formula & symmetry & method & result & observed \\
\hline
GeKSe$_{4}$Sm & P2$_{1}$ & DFT (r2SCAN) & average volume per atom 29.6 Å³/atom & volume 28.80 Å³/atom (298 K, diffraction) \\
Mg$_{3}$Tm & R-3m & DFT (PBE) & enthalpy of formation -0.03 eV per atom & - \\
AcF$_{4}$K & Pmn2$_{1}$ & GW (G₀W₀@r2SCAN) & theoretical band gap 10.49 eV & - \\
Li$_{2}$B$_{4}$O$_{7}$ (lithium tetraborate) & C2 & DFT (PBE) & D$_{calc}$ 2.91 g/cm^3; formation energy with respect to competing phases 83 meV per atom; atomization energy per atom 6.19 eV per atom & Li2B4O7 (I41cd): density 2.44 g/cm³ (single crystal) \\